Simulation summary

With MACE-MPA-0 (machine-learned potential), we obtain for cubic cadmium titanate a ΔHf of -2.23 eV/atom. In the lab, CdTiO3 (R-3) shows a formation enthalpy of -2.551 eV/atom (298 K, Barin's thermochemical tables).
With HSE06+D3(BJ), we obtain for FeI4 (I-42m) (remark: doubtful: it relaxed to a cell whose proportions differ from the given one's by over 8%) a volume of 35.8 Å^3/atom.
With DFT-r2SCAN, we obtain for La2Cu2O5 (#55) (biaxial ε∥ = -1.2%, (001) plane) a length of lattice vector a of 5.372 Å, a lattice constant b of 10.38 Å, a c-axis lattice parameter of 3.925 Å, a theoretical density of 7.360 g cm⁻³, a mean nearest-neighbor separation of 2.028 Å and a shortest Cu–neighbor distance in the first coordination shell of 1.883 Å. In experiments on La2Cu2O5 (Pbam), a = 5.535, b = 10.449, c = 3.873 Å (10 K, diffraction, on the paper's own axes).
Calculations on LaFeSi3 (#107) (uniaxially strained by -1.5% along [110]) with PBEsol+DMFT yield a maximum PM-phase persistent d-shell moment of 0.178 Bohr magnetons, a maximum equal-time d-shell moment of 1.649 Bohr magnetons and a mass enhancement factor of 1.199.
Calculations on calcium metagermanate wollastonite (#2) ((001) biaxial strain, ε∥ = +2.4%, ε⊥ = 0) with PET-OMAD-S (machine-learned potential) yield a strain energy per atom of 9.863 meV atom⁻¹ and an average in-plane normal stress (+ tensile, − compressive) of 4.335 GPa.
With DFT-HSE06, we obtain for MgLa2SnO6 (R-3) a theoretical density of 6.685 g cm⁻³, a mean nearest-neighbor separation of 2.115 Å, a length of lattice vector a of 5.700 Å, a c-axis lattice parameter of 13.69 Å and an avg. NN distance at the Mg site (6 neighbors) of 2.071 Å.
With DFT-r2SCAN, we obtain for CdGa4As4Se (#160) (uniaxially strained by +2% along [11-20]) a strain energy per atom of 2.774 meV atom⁻¹ and an applied uniaxial stress (σ > 0 for tension) of 1.942 GPa.
With MACE-MPA-0 (machine-learned potential), we obtain for Hf2Co6B (#225) a vL (polycrystal) of 5.098 km s⁻¹, a polycrystalline shear wave velocity of 2.667 km s⁻¹ and a Debye characteristic temperature from elastic data of 387.9 K.